Computed values

GGA-PBE gives Ti2Mo2C3Si (P63/mmc) a volume of 11.7 Å3/atom.
GGA-PBEsol predicts that Hf2TiIrSi4 (Pm, No. 6) (-2.25% strain along [010], no Poisson relaxation) has a DOS within ~0.2 eV of E_F of 0.417 states/eV per atom, an E(ε) − E(0) of 6.979 meV per atom and a uniaxial stress σ (positive in tension) of -6.547 GPa.
GGA-PBE predicts that Cs2PbHgBr6 (P4/mmm, No. 123) (external pressure of 3 GPa) (remark: doubtful) has a DOS within ~0.2 eV of E_F of 0.050 states/eV per atom.
GFN1-xTB (tight binding) predicts that SnSi3CGe3 (Cm, No. 8) (+1.2% uniaxial deformation along [001]) has a volume of 20.6 Å3/atom.
GGA-PBEsol gives GeSi3O8 (C2) an a of 7.096 Å, a length of lattice vector b of 7.089 Å, a lattice parameter c of 6.988 Å, a mass density of 2.691 g/cm3, an average nearest-neighbor distance ⟨d_NN⟩ of 1.633 Å and an angle between the a and c axes of the conventional cell of 90.27 deg.
CHGNet 0.3.0 (machine-learned potential) predicts that δ′-LiAl3 ([001], [110] shear strain component = +4.5%) (remark: without LO-TO splitting) has a maximum zone-center phonon frequency (no LO-TO splitting) of 362 1/cm.
GGA-PBEsol predicts that SnSi2CGe2 (Imm2, No. 44) (ε_biax = +1% in the (001) plane) has an a of 3.650 Å, a length of lattice vector b of 3.876 Å, a lattice parameter c of 16.32 Å, a mass density of 4.780 g/cm3, an average nearest-neighbor distance ⟨d_NN⟩ of 2.235 Å and a min. C–1NN distance of 2.041 Å.
r²SCAN predicts that Cs2PtC2 (P-3m1) (-2.25% biaxial strain in the (10-10) plane) has a volume of 28.8 Å3/atom. Experiment gives unstrained Cs2PtC2 (P-3m1) a volume of 28.71 Å³/atom (diffraction).
BLYP gives scheelite-type silver pertechnetate (I41/a, No. 88) (external pressure of 3 GPa) a directional harmonic mean hole mass ⟨1/m_h*⟩⁻¹ of 2.035 m_0.
PBE+D3(BJ) gives Sn2PtTe6 (P-3m1, No. 164) a mass density of 7.929 g/cm3, an average nearest-neighbor distance ⟨d_NN⟩ of 2.899 Å, an a of 4.132 Å, a lattice parameter c of 16.97 Å and an average distance from the Te site to its 3 nearest neighbors of 2.902 Å.
GGA-PBE predicts that FeCoPtNi (Pmmm, No. 47) has an a of 3.637 Å, a length of lattice vector b of 3.654 Å, a lattice parameter c of 3.742 Å, a mass density of 12.30 g/cm3, an average nearest-neighbor distance ⟨d_NN⟩ of 2.578 Å and a min. Co–1NN distance of 2.578 Å.
SevenNet-l3i5 (machine-learned potential) predicts that RbAg4In6 (P-6m2) has a volume of 25.4 Å3/atom.
revTPSS predicts that CoAg (Cmmm, No. 65) has a DOS within ~0.2 eV of E_F of 0.752 states/eV per atom, an avg. Fermi velocity v_F of 4.187 10⁵ m/s, a spin polarization around the Fermi energy of -62.98 % and a maximum spin magnetic moment on a single atom of 1.825 μB.
SevenNet-0 (machine-learned potential) gives Ga3SbAs2 (P3m1) a volume of 25.7 Å3/atom.
r²SCAN gives tetragonal BaTiO3 (P4mm) (+1% uniaxial strain along [100]) a volume of 13.0 Å3/atom. Measurements on unstrained BaTiO3 (P4mm) find a volume of 12.86 Å³/atom (diffraction).
MACE-MPA-0 (machine-learned potential) gives nickel beryllide (Pm-3m, No. 221) a bulk elastic modulus of 168 GPa.
GGA-PBEsol predicts that Co7NiSi8 (R3, No. 146) has a volume of 10.6 Å3/atom.
HSE06@PBE gives LaYNb2O8 (P2) a computed lowest direct band-gap energy E_dir of 5.699 eV.
GGA-PBE predicts that SrAl2HfO6 (P4/mmm, No. 123) has a formation energy per atom of -2.89 eV per atom.
MACE-MPA-0+D3(BJ) (machine-learned potential) gives In2Ga2AlSb5 (R3m, No. 160) a formation energy per atom of -0.06 eV per atom.
LDA predicts that Tl3TiF6 (Fm-3m) has a DOS within ~0.2 eV of E_F of 0.749 states/eV per atom, a spin polarization around the Fermi energy of 70.04 % and a maximum spin magnetic moment on a single atom of 0.371 μB.
rev-vdW-DF2 gives PbSnI4 (R-3m, No. 166) (ε_biax = +1% in the (0001) plane) a directional harmonic mean hole mass ⟨1/m_h*⟩⁻¹ of 0.884 m_0, an E(ε) − E(0) of 0.686 meV per atom and a mean in-plane normal stress in the tension-positive convention of 0.263 GPa.
GGA-PBE gives beta-silicon nitride a static relative permittivity of 8.2. In the lab, it shows a static permittivity of 7.9 (ceramic, hot-pressed, at 10 GHz).
SCAN predicts that Ba2ZrTiO6 (Fm-3m) (+1.5% biaxial strain in the (001) plane) has a volume of 14.0 Å3/atom.